crystal	symmetry	system	expt.	theory	remark	result
FeNa2Br4	Cmmm	up-up-down magnetic order	-	GGA-PBEsol	-	magnetic moment 0.19 μB/atom
Si2CSn	Pmm2	at 1.5 GPa	-	v2-sregTM	doubtful: the average over energy may be far from the value at the Fermi level itself, and can even change the other way	density of states within about 0.2 eV of the Fermi level 0.403 states/eV per atom
Al3CuAg2Mo2	P4mm	-	-	r²SCAN	-	elastic constant C33 217.2 GPa; elastic constant C44 67.22 GPa; Poisson's ratio (Hill average) 0.321
Mg3Ir4Si	I4/mmm	with the lattice vectors of Ir4Zn3Si	-	r²SCAN	-	bulk modulus 244 GPa
Ta2O5	Pmmn	-1% uniaxial strain along [100]	-	GGA-PBEsol	-	longest distance from Ta to its first shell of neighbours 2.205 Å; mean transverse strain 0.304 %
Cd2LaRh	Cmcm	+3% uniaxial strain along [010]	-	TM	-	density of states within about 0.2 eV of the Fermi level 0.579 states/eV per atom
PdMoWV	P4mm	ordered, space group P4mm, 29% unlike pairs	-	GGA-PBEsol	-	density of states within about 0.4 eV of the Fermi level 0.701 states/eV per atom; energy relative to the I4mm order -16.19 meV/atom
AlGa7Te3Se5	P3m1	at 2 GPa	-	PET-OMAD-S+D3(BJ) (machine-learned potential)	-	volume 23.6 Å³/atom
CrNa2O4	R-3	-1% biaxial strain parallel to (0001)	unstrained CrNa2O4 (Cmcm): volume 13.84 Å³/atom (diffraction)	r²SCAN	-	volume 14.7 Å³/atom
ZrSnS3Te	P3m1	-	-	r2SCAN-L	-	theoretical band gap 0.00 eV
AgAuBr6	P312	-	-	AM05	doubtful: it includes the strain energy of another functional's geometry	formation energy -0.08 eV/atom
SnVS4	I-4	-	-	GGA-PBEsol	-	theoretical band gap 0.00 eV
SnIn2AgAu2	R3m	-	-	PET-MAD-S 1.6 (machine-learned potential)	-	volume 23.0 Å³/atom
Al2CuAgHg4	R-3m	-	-	PET-OMat-S (machine-learned potential)	-	lowest optical phonon at the zone centre (negative if imaginary) -33.53 cm⁻¹
V2CrCN2	Fmmm	+0.5% biaxial strain parallel to (001)	-	GGA-PBEsol	-	lattice constant a 4.085 Å; lattice constant b 4.088 Å; lattice constant c 12.31 Å; density 6.264 g/cm³; mean distance to the nearest neighbour 1.982 Å; shortest distance from V to its first shell of neighbours 1.919 Å
W6TaTi2	C2/m	-	-	GGA-PBEsol	-	volume 15.8 Å³/atom
BaTiSe3	P3m1	+3% shear strain between [0001] and [11-20]	unstrained BaTiSe3 (P31c): band gap 0.2 eV (lowest absorption edge in polarised infrared transmission)	GGA-PBEsol	-	theoretical band gap 0.49 eV
Nb2Mg4O9	P3	-	-	MACE-MPA-0 (machine-learned potential)	without LO-TO splitting	highest zone-center phonon 814 cm-1
HfMo4SiN2	P-6m2	-	-	DFT-LDA	-	volume 13.2 Å³/atom
BiLaO3	C2/m	-	-	GGA-PBEsol	without LO-TO splitting	highest zone-center phonon 503 cm-1
cubic SnK2Cl6	Fm-3m	-	formation enthalpy -1518 kJ/mol (single crystal, 298 K)	r²SCAN	-	formation energy -1.70 eV/atom
Co4TiGe3	I4/mmm	(001) in-plane biaxial strain of +2.4%, no out-of-plane cell relaxation	-	r²SCAN	-	magnetic moment 0.47 μB/atom
SnPbSeTe	Pmm2	+1.2% biaxial strain parallel to (001)	-	GGA-PBEsol	-	energy relative to the unstrained cell 2.290 meV/atom; mean in-plane stress, positive in tension 1.034 GPa
Cu3Ir	C2/m	-1% biaxial strain parallel to (001)	-	r²SCAN	-	theoretical band gap 0.00 eV
C5H4N2O3Te2	P-1	-	-	rVV10	-	formation energy -0.29 eV/atom
SnSe	P63/mmc	-	SnSe (Pnma): formation enthalpy -88.6 kJ/mol	DFT-LDA	-	formation energy -0.36 eV/atom
Ti2ZrAl4O12	R-3	uniaxial [11-20] strain of -3%	-	r²SCAN	doubtful	hole mass (harmonic mean over directions) 1.035 m_e
NaBiW2Se8	C2/m	-	-	HSE	-	mean distance from the Se site to its first shell of neighbours 2.514 Å
V2SnS5Te	P3m1	+1% biaxial strain parallel to (0001)	-	r2SCAN+D3(BJ)	-	strain normal to the (0001) plane -0.692 %
Ag5Mg4Sr	P4/mmm	-	-	PET-OMat-S (machine-learned potential)	without LO-TO splitting	highest zone-center phonon 240 cm-1
Pd3CoHf2Ge3	Amm2	-	-	GGA-PBEsol	-	density of states within about 0.2 eV of the Fermi level 0.583 states/eV per atom
SrAuIn	Pnma	-	-	AM05	-	theoretical band gap 0.00 eV